Computed values

2H-WSe2 (P63/mmc), at 1.5 GPa / GFN1-xTB (tight binding) / lowest zone-center optical phonon frequency (negative if imaginary): 27.04 1/cm
Ca2RhO4 (Cmce) / optB88-vdW / magnetic moment: 0.11 Bohr magnetons per atom
tetragonal SnHfSi2O8 (I-4m2, tetragonal), uniaxially strained by -0.5% along [001] / DFT-PBEsol / effective mass of electrons: 0.42 mₑ
rhombohedral Ga2CS (R3m, rhombohedral), uniaxially strained by +1% along [0001] / MACE-MPA-0 (machine-learned potential) / strain energy: 0.622 meV/atom / stress along the uniaxial loading direction (positive for tension): 1.246 GPa
Co2RuSi (Fm-3m) / PET-OMat-S (machine-learned potential) (remark: without LO-TO splitting) / highest optical phonon frequency at Γ: 256 1/cm
brookite titania / PET-OMAD-S (machine-learned potential) / volume: 10.6 Å³ per atom; vs experiment: volume 10.72 Å³/atom (diffraction)
Zn2PCl, free-standing 2D crystal / PW91+SOC (remark: doubtful) / E_vac − E_VBM: 4.14 eV
polar orthorhombic zirconium dioxide, uniaxially strained by +3% along [010] / rigid-ion Morse (force field) / strain energy: 12.95 meV/atom / stress along the uniaxial loading direction (positive for tension): 12.23 GPa
monoclinic CoFe3B4 (Pm, monoclinic), uniaxially strained by +1% along [001] / DFT-r2SCAN / magnetic moment: 0.67 Bohr magnetons per atom
beta-diniobium nitride / MACE-MPA-0 (machine-learned potential) / volume: 13.8 Å³ per atom
monoclinic Ti2SnPb3O9 (Cm, monoclinic), uniaxially strained by -1% along [010] / DFT (LDA) / b-axis length: 5.499 Å
orthorhombic NiPtMo (Imm2, orthorhombic), uniaxially strained by +1% along [001] / SevenNet-0 (machine-learned potential) / strain energy: 0.448 meV/atom / stress along the uniaxial loading direction (positive for tension): 1.053 GPa
hexagonal Nb4C3Hf (P6_3/mmc, hexagonal), biaxial ε∥ = -1.5%, (0001) plane / DFT-PBEsol / lattice parameter a: 3.076 Å / c-axis length: 25.62 Å / density ρ: 9.274 g/cm³ / mean nearest-neighbour (NN) spacing: 2.284 Å / shortest center-to-vertex distance in the Nb coordination polyhedron: 2.141 Å / maximum first-shell bond length around niobium: 2.220 Å
TaCo (Pm-3m) / EAM (force field) (remark: not the ground state) / volume: 14.1 Å³ per atom
tetragonal AlInSc2N4 (I-4m2, tetragonal) / DFT-PBEsol / volume: 11.0 Å³ per atom
trigonal Ga3In9Se6TeS5 (P31m, trigonal), biaxial ε∥ = -2%, (0001) plane / PBE0@PBE / computed minimum direct band gap: 2.365 eV
triclinic Pt2ZnCaF12 (P-1, triclinic) / DFT-PBE (remark: doubtful) / harmonic mean of the directional hole effective masses: 4.801 mₑ
trigonal MoReS2Se2 (P3m1, trigonal) / rev-vdW-DF2 / computed band gap Eg: 0.00 eV
wurtzite cadmium sulphide (P6_3mc, hexagonal) / r2SCAN+D3(BJ) / effective mass of electrons: 0.16 mₑ; vs experiment: electron mass 0.2 m_e (300 K)
tetragonal Mn2AsCl (P4mm, tetragonal), shear strain of +3% between the [110] and [001] directions / rev-vdW-DF2 / mean density of states in a window of roughly ±0.4 eV centred on EF: 0.371 states/eV per atom / maximum atom-resolved spin moment: 3.452 Bohr magnetons / strain energy: 0.804 meV/atom / tangential stress: 0.422 GPa
monoclinic V2W2Ge3Si5 (Pm, monoclinic) / PET-MAD-S 1.6 (machine-learned potential) (remark: without LO-TO splitting) / highest optical phonon frequency at Γ: 405 1/cm
trigonal Nb2TaN3 (P3m1, trigonal) / DFT-PBEsol / volume: 12.8 Å³ per atom
orthorhombic TiWO4 (Cmmm, orthorhombic), uniaxially strained by +1% along [001] / DFT-PBEsol / mean density of states in a window of roughly ±0.2 eV centred on EF: 0.601 states/eV per atom / strain energy: 0.912 meV/atom / stress along the uniaxial loading direction (positive for tension): 2.879 GPa
monoclinic SnGe2SiO8 (P2/m, monoclinic), biaxial ε∥ = -1%, (001) plane / PBE+D3(BJ) / computed minimum direct band gap: 1.740 eV